Simulation summary

compound & space group & system & theory & remark & highest zone-center phonon frequency [cm-1] & expt. \\
\hline
HgS & P63mc & +2.25% biaxial strain in the (0001) plane, other dimensions held & PET-MAD-S 1.6 (machine-learned potential) & without LO-TO splitting & 260 & unstrained HgS (P3121): highest zone-centre phonon 342 cm⁻¹ (Raman and infrared spectroscopy) \\
CsNaHI & P4mm, tetragonal & - & r2SCAN & without LO-TO splitting & 774 & - \\
MgZnSe$_{2}$ & R3m, rhombohedral & - & PBEsol & without LO-TO splitting & 294 & - \\
Ag$_{2}$Cu$_{3}$NiSn$_{2}$ & Pm, monoclinic & - & MACE-MPA-0 (machine-learned potential) & without LO-TO splitting & 176 & - \\
B3 AlSb & - & -2.4% axial strain in the [110] direction & PBE+D3(BJ) & without LO-TO splitting & 323 & unstrained AlSb (F-43m): highest zone-centre phonon 319 cm⁻¹ (infrared reststrahlen reflectivity) \\
CaCl$_{2}$ & R$\bar{3}$m, rhombohedral & - & r2SCAN+D3(BJ)-ATM & without LO-TO splitting & 237 & - \\
Sr$_{2}$N & R$\bar{3}$m, rhombohedral & - & PET-OMAD-S (machine-learned potential) & without LO-TO splitting & 350 & - \\
hcp Cu & P6$_{3}$/mmc, hexagonal & - & MEAM (force field) & without LO-TO splitting & 219 & - \\
MgAuAl & F-43m & on the lattice of LuAuAl & MACE-MPA-0 (machine-learned potential) & without LO-TO splitting & 188 & - \\
SnSe & - & nanosheet & PBEsol & without LO-TO splitting & 199 & - \\
Ba$_{2}$ZrSnO$_{6}$ & Fm$\bar{3}$m, cubic & - & PBE & without LO-TO splitting & 739 & - \\
rutile IrO$_{2}$ & - & +0.5% (110) biaxial strain & MACE-MPA-0 (machine-learned potential) & without LO-TO splitting & 655 & unstrained IrO2 (rutile, P42/mnm): highest zone-centre phonon 752 cm⁻¹ (A1g, highest of Raman-active modes only, Raman scattering) \\
Mg$_{6}$P$_{3}$As & R$\bar{3}$m, rhombohedral & - & PBEsol & without LO-TO splitting & 377 & - \\
Pt$_{2}$SSe & P$\bar{6}$m2, hexagonal & at the lattice parameters of Ni$_{2}$SSe & PBE & without LO-TO splitting & 290 & - \\
galena (PbS) & - & +1.2% axial strain in the [001] direction & PET-OMat-S (machine-learned potential) & without LO-TO splitting & 42 & unstrained PbS (Fm-3m): highest zone-centre phonon 65 cm⁻¹ (at 300 K) \\
Mg$_{3}$Sb$_{2}$P$_{4}$ & P$\bar{4}$3m, cubic & +1.2% (001) biaxial strain & r2SCAN & without LO-TO splitting & 314 & - \\
AlN & F-43m & -1% uniaxial strain along [001] & r2SCAN & without LO-TO splitting & 668 & AlN (F-43m): highest zone-centre phonon 646 cm⁻¹ (film, infrared spectroscopic ellipsometry) \\
CaSb$_{2}$O$_{6}$ & P$\bar{3}$1m, trigonal & at the lattice parameters of PbSb$_{2}$O$_{6}$ & r2SCAN & without LO-TO splitting & 631 & - \\
BiSb$_{3}$Se$_{6}$ & Cm, monoclinic & - & MACE-MPA-0+D3(BJ) (machine-learned potential) & without LO-TO splitting & 204 & - \\
Cu$_{2}$InGaO$_{4}$ & P$\bar{6}$m2, hexagonal & +1.5% axial strain in the [0001] direction & PBE & without LO-TO splitting & 669 & - \\
WTiO$_{4}$ & I$\bar{4}$m2, tetragonal & -1% (001) biaxial strain & PET-MAD-S 1.6 (machine-learned potential) & without LO-TO splitting & 665 & - \\
ScInAl$_{2}$O$_{6}$ & R3, rhombohedral & +2% biaxial strain parallel to (11$\bar{2}$0), zero out-of-plane strain & MACE-MPA-0 (machine-learned potential) & without LO-TO splitting & 633 & - \\
scheelite-type ThGeO$_{4}$ & - & -0.75% (001) biaxial strain & r2SCAN & without LO-TO splitting & 781 & - \\
YSc$_{6}$GaN$_{8}$ & Pm, monoclinic & - & SevenNet-l3i5 (machine-learned potential) & without LO-TO splitting & 665 & - \\